With hybrid DFT (HSE06), we obtain for SrLa2S2F4 [I4/mmm] a calculated widest band gap in the vicinity of the Fermi level of 2.716 eV and a calculated ε(lowest unoccupied) − ε(highest occupied) of 2.716 eV.
Calculations on the neutral O vacancy (site 3 of 3) in MgSO4 [Pmn2_1, No. 31] (24 atoms per supercell) with hybrid DFT (HSE06) yield a calculated widest band gap in the vicinity of the Fermi level of 6.455 eV and a calculated ε(lowest unoccupied) − ε(highest occupied) of 6.455 eV.
When HgSe (F-43m) is measured, the band gap is 0.0 eV (zero-gap material). Calculations on HgSe [P4_2/mnm, No. 136] with TPSSh (remark: doubtful) yield a calculated widest band gap in the vicinity of the Fermi level of 0.334 eV and a calculated ε(lowest unoccupied) − ε(highest occupied) of 0.334 eV.
With HISS, we obtain for a sheet of Ca2MnI6 a calculated widest band gap in the vicinity of the Fermi level of 4.935 eV, a calculated ε(lowest unoccupied) − ε(highest occupied) of 4.935 eV and a largest local magnetic moment (spin contribution) of 4.762 μ_B.
Calculations on K2BaMo2O8 [R-3m, No. 166] with DD-RSH-CAM yield a calculated widest band gap in the vicinity of the Fermi level of 8.146 eV and a calculated ε(lowest unoccupied) − ε(highest occupied) of 8.146 eV.
Calculations on the neutral Ca vacancy in CaZnSi2N4 [I-4, No. 82] (40 atoms per supercell) with hybrid DFT (HSE06) yield a calculated widest band gap in the vicinity of the Fermi level of 3.167 eV, a calculated ε(lowest unoccupied) − ε(highest occupied) of 0.000 eV, a total spin moment ms of the cell of 2 μ_B and a largest local magnetic moment (spin contribution) of 0.227 μ_B.
Calculations on an Au dopant on a vanadium site in VSe [Cmcm, No. 63] (on 1 of 16 sublattice sites) with DFT (r2SCAN) (remark: doubtful: the moment doesn't fit the electron count, so bands are partly filled on this k-mesh) yield a calculated widest band gap in the vicinity of the Fermi level of 1.010 eV and a calculated ε(lowest unoccupied) − ε(highest occupied) of 0.000 eV.
Calculations on a Pb dopant on a Sn site (site 2 of 2) in SnF3 [Fm-3m, No. 225] (on 1 of 8 sublattice sites) with HISS yield a calculated widest band gap in the vicinity of the Fermi level of 5.026 eV and a calculated ε(lowest unoccupied) − ε(highest occupied) of 5.026 eV.
With DFT (r2SCAN), we obtain for P substituting for O (3-fold site) in CoSO4 [Pnma] (1 in 32) (remark: not the ground state) a calculated widest band gap in the vicinity of the Fermi level of 1.063 eV and a calculated ε(lowest unoccupied) − ε(highest occupied) of 1.063 eV.
Calculations on an In dopant on a Ga site (next to 4 Sb) in Ga4Al2AsSb5 [P1, No. 1] (on 1 of 12 sublattice sites) with hybrid DFT (HSE06) yield a calculated widest band gap in the vicinity of the Fermi level of 1.047 eV and a calculated ε(lowest unoccupied) − ε(highest occupied) of 1.047 eV.
As measured, undoped LuVO4 (I41/amd) has a band gap of 3.87 eV (luminescence excitation spectra). With HISS, we obtain for a Bi dopant on a Lu site in scheelite LuVO4 (on 1 of 8 sublattice sites) a calculated widest band gap in the vicinity of the Fermi level of 4.420 eV and a calculated ε(lowest unoccupied) − ε(highest occupied) of 4.420 eV.
With hybrid DFT (HSE06), we obtain for the neutral Te vacancy (next to 2 Ga and 1 In) in InGaTe3 [P1, No. 1] (30 atoms per supercell) a calculated widest band gap in the vicinity of the Fermi level of 1.146 eV and a calculated ε(lowest unoccupied) − ε(highest occupied) of 1.146 eV.
With r²SCAN50+SOC, we obtain for In2AlP2As [Cm, No. 8] a calculated widest band gap in the vicinity of the Fermi level of 3.853 eV and a calculated ε(lowest unoccupied) − ε(highest occupied) of 3.853 eV.
Calculations on the neutral Ge vacancy in ScGeNbO6 [P4_2nm, No. 102] (36 atoms per supercell) with hybrid DFT (HSE06) yield a calculated widest band gap in the vicinity of the Fermi level of 1.572 eV, a calculated ε(lowest unoccupied) − ε(highest occupied) of 1.369 eV, a total spin moment ms of the cell of 4 μ_B and a largest local magnetic moment (spin contribution) of 0.811 μ_B.
Calculations on an As dopant on a Se site in Bi3SbSeTe5 [R3m, No. 160] (on 1 of 4 sublattice sites) with r²SCAN+D3(BJ) yield a calculated widest band gap in the vicinity of the Fermi level of 0.535 eV and a calculated ε(lowest unoccupied) − ε(highest occupied) of 0.000 eV.
With r²SCANh, we obtain for a Se dopant on a Cl site (site 3 of 3) in Zn2Cl3Br [Pmm2, No. 25] (on 1 of 12 sublattice sites) (remark: doubtful) a calculated widest band gap in the vicinity of the Fermi level of 2.197 eV.
Calculations on a Mg dopant on an Al site in Al2MnWO8 [Cmmm, No. 65] (on 1 of 4 sublattice sites) with HISS yield a calculated widest band gap in the vicinity of the Fermi level of 1.252 eV, a calculated ε(lowest unoccupied) − ε(highest occupied) of 0.592 eV, a total spin moment ms of the cell of 5 μ_B and a largest local magnetic moment (spin contribution) of 2.768 μ_B.
As measured, undoped BaGe2 (orthorhombic, Pnma) has a band gap of 1.0 eV. With DSH, we obtain for Pb substituting for Ge (site 3 of 3) in BaGe2 [Pnma] (1 in 32) a calculated widest band gap in the vicinity of the Fermi level of 1.050 eV and a calculated ε(lowest unoccupied) − ε(highest occupied) of 1.050 eV.
Measurements on AgNCO (Cmcm) find an optical gap of 4.0 eV (optical). Calculations on AgNCO [Cmcm, No. 63] with TASK yield a calculated widest band gap in the vicinity of the Fermi level of 2.821 eV and a calculated ε(lowest unoccupied) − ε(highest occupied) of 2.821 eV.
When undoped ScCuO2 (3-layer polytype, R-3m) is measured, the optical gap is 3.88 eV (powder, UV-vis absorption spectra). Calculations on a Te dopant on a Sc site in delafossite ScCuO2 [R-3m, No. 166] (on 1 of 7 sublattice sites) with hybrid DFT (HSE06) (remark: doubtful) yield a calculated widest band gap in the vicinity of the Fermi level of 1.468 eV.
With hybrid DFT (HSE06), we obtain for a neutral P-on-Al antisite (site 2 of 2) in InAl4P2As3 [I-4m2] (30-atom cell) a calculated widest band gap in the vicinity of the Fermi level of 0.711 eV and a calculated ε(lowest unoccupied) − ε(highest occupied) of 0.452 eV.
With DFT (r2SCAN), we obtain for a Bi dopant on a Si site in CaHfSiO5 [C2/c, No. 15] (on 1 of 4 sublattice sites) a calculated widest band gap in the vicinity of the Fermi level of 2.658 eV and a calculated ε(lowest unoccupied) − ε(highest occupied) of 0.582 eV.
In the lab, HfSe3 (P21/m) shows a band gap of 1.02 eV. With CAM-B3LYP, we obtain for HfSe3 [P2_1/m, No. 11] a calculated widest band gap in the vicinity of the Fermi level of 3.329 eV and a calculated ε(lowest unoccupied) − ε(highest occupied) of 3.329 eV.
With hybrid DFT (HSE06), we obtain for C substituting for As (site 6 of 6) in InAl2As3 [P1] (1 in 12) a calculated widest band gap in the vicinity of the Fermi level of 1.530 eV and a calculated ε(lowest unoccupied) − ε(highest occupied) of 0.000 eV.
Calculations on Cd2Zn2Se3Te [Pm] with DFT (r2SCAN) yield a calculated widest band gap in the vicinity of the Fermi level of 1.214 eV and a calculated ε(lowest unoccupied) − ε(highest occupied) of 1.214 eV.
With hybrid DFT (HSE06), we obtain for the neutral O vacancy (next to 3 Ca and 3 V) in Ca2VO3 [C2/m, No. 12] (48 atoms per supercell) a calculated widest band gap in the vicinity of the Fermi level of 2.663 eV, a calculated ε(lowest unoccupied) − ε(highest occupied) of 2.663 eV, a total spin moment ms of the cell of 0.000 μ_B and a largest local magnetic moment (spin contribution) of 2.390 μ_B.
Calculations on an As dopant on a S site (next to 4 Bi) in SrBi2S4 [Cmcm, No. 63] (4.17% As-doped) with hybrid DFT (HSE06) yield a calculated widest band gap in the vicinity of the Fermi level of 0.890 eV, a calculated ε(lowest unoccupied) − ε(highest occupied) of 0.890 eV, a total spin moment ms of the cell of 1 μ_B and a largest local magnetic moment (spin contribution) of 0.600 μ_B.
With hybrid DFT (HSE06), we obtain for a Zn dopant on a B site in AgBO2 [C2/m, No. 12] (on 1 of 8 sublattice sites) a calculated widest band gap in the vicinity of the Fermi level of 2.780 eV.
With vdW-DF3-opt2, we obtain for a neutral Zn antisite on the Se site (site 1 of 2) in Cd5ZnS4Se2 [P3m1, No. 156] (36 atoms per supercell) a calculated widest band gap in the vicinity of the Fermi level of 0.366 eV and a calculated ε(lowest unoccupied) − ε(highest occupied) of 0.366 eV.
Calculations on LiBi3O4At2 [C2, No. 5] with hybrid DFT (HSE06) yield a calculated widest band gap in the vicinity of the Fermi level of 1.783 eV and a calculated ε(lowest unoccupied) − ε(highest occupied) of 1.783 eV.
Experimentally, Ag2CO3 (P21/m) has a band gap of 2.5 eV (monoclinic). With DD-RSH-CAM, we obtain for Ag2CO3 [P21/m] a calculated widest band gap in the vicinity of the Fermi level of 3.136 eV and a calculated ε(lowest unoccupied) − ε(highest occupied) of 3.136 eV.
Calculations on a Fe dopant on an Al site in ScAlO3 perovskite (on 1 of 8 sublattice sites) with PBEsol+U yield a calculated widest band gap in the vicinity of the Fermi level of 2.565 eV and a calculated ε(lowest unoccupied) − ε(highest occupied) of 2.565 eV.